Crystal & expt. & Functional & Remark & Volume [Å³ per atom] \\
\hline
ilmenite-type MnTiO$_3$ & volume = 10.89 Å³/atom (diffraction) & revPBE+D3 & D3 may have made this false & 10.9 \\